When the strontium lanthanum telluride SrLa2Te4 (space group I-42d) is calculated with G₀W₀@r2SCAN (with r2SCAN's spin-orbit coupling added), the computed least direct gap by G0W0 with spin-orbit coupling is 2.03 eV and the computed excess of the least direct gap over the band gap by G0W0 with spin-orbit coupling is 0.00 eV.

We ran r²SCAN on rock-salt NZr (space group Fm-3m) and found that its bulk modulus is 264 GPa. As measured, it has a bulk modulus of 216 GPa (single crystal, from measured single-crystal elastic constants).

We ran PBEsol on Gd6NiTe2 (space group P-62m) and found that its density is 8.92 g/cm³, its energy above competing phases is -9 meV/atom and its states at Fermi level is 0.96 per eV per atom.

We ran r²SCAN on the (100) surface of W5Mn4Ru (space group P4/mmm) and found that its surface energy is 2.69 J/m2.

When Bi2ClF5 (space group P2_1/m) is calculated with r2SCAN+rVV10, the shear modulus is 26 GPa and the Young's modulus is 66 GPa.

When Ag3AsS3 (space group R3c) is calculated with HSE06, the computed least direct gap is 2.59 eV, the density is 5.17 g/cm³ and the energy above competing phases is 9 meV/atom. When it is measured, the smallest direct gap is 2.17 eV (optical absorption) and the density is 5.6 g/cm³ (proustite, 293 K).

When Ca4ZnO5 (space group C2/m) is calculated with r²SCAN, the volume is 12.9 Å³/atom.

When Lu4Zr3O12 (space group P-1) is calculated with DD-RSH-CAM with spin-orbit coupling, the computed excess of the least direct gap over the band gap by DD-RSH-CAM is 0.10 eV.

We ran r²SCAN on the zirconium nickel phosphide ZrNiP2 (space group P4/nmm) and found that its bulk modulus is 162 GPa.

When rock-salt BrLi is calculated with r2SCAN+rVV10, the net moment is 0.00 μB/atom.

We ran r2SCAN+rVV10 on the strontium rhodium antimonide SrRhSb (space group P2_1/c) and found that its net moment is 0.00 μB/atom.

We ran r²SCAN on the BaGa2GeSe6(010) surface (space group P1) and found that its surface energy is 0.35 J/m2.

We ran HSE06 on the strontium iron platinum oxide Sr2FePtO6 (space group R-3) and found that its computed band gap is 0.08 eV.

When Cu2CoO4 (space group Fd-3m) is calculated with r2SCAN+U, the net moment is 0.14 μB/atom.

When C2LaLiN4 (space group P2_1/m) is calculated with r²SCAN, the bulk modulus is 82 GPa.

When Fe3Ir5 (space group Cmmm) is calculated with r²SCAN, the density is 17.25 g/cm³, the energy above competing phases is 42 meV/atom, the cohesive energy is 6.32 eV/atom and the states at Fermi level is 0.82 per eV per atom.

We ran PBEsol on Sr6Ni (space group Cmcm) and found that its density is 3.15 g/cm³, its energy above competing phases is 29 meV/atom and its states at Fermi level is 0.98 per eV per atom.

We ran the RPA on formation and cohesion (on r2SCAN's orbitals) on WC-type NV (space group P-6m2) and found that its formation energy by the RPA is -1.179 eV per atom. Measurements on NV (cubic, Fm-3m) find a formation enthalpy of -217 kJ/mol, or -1.12 eV/atom.

When intermetallic W3Mo (space group Fm-3m) is calculated with r²SCAN, the density is 16.99 g/cm³, the energy above competing phases is 2 meV/atom, the cohesive energy is 7.39 eV/atom and the states at Fermi level is 0.45 per eV per atom.

We ran r²SCAN on V2Cr2C3 (space group Cmcm) and found that its energy above competing phases is 81 meV/atom, its cohesive energy is 5.86 eV/atom and its states at Fermi level is 0.53 per eV per atom.

When Ba2TiOF6 (space group Cc) is calculated with r²SCAN, the net moment is 0.00 μB/atom.

We ran derived from the RPA on formation and cohesion (on r2SCAN's orbitals) on the magnesium zirconium oxide MgZrO3 (space group R3c) and found that its formation energy per O atom by the RPA is -5.64 eV.

When intermetallic CoPt3 (space group Pm-3m) is calculated with PBEsol+DMFT at 600 K with a fixed double counting, the magnetic ions' share of the states at the poorer edge of the gap by DMFT, taken as 0 if there is no gap or a wide band sets it is 0.00 %.

When the (211) surface of Cu2BeSnSe4 (space group I-4) is calculated with r²SCAN (remark: may be polar), the surface energy is 0.50 J/m2.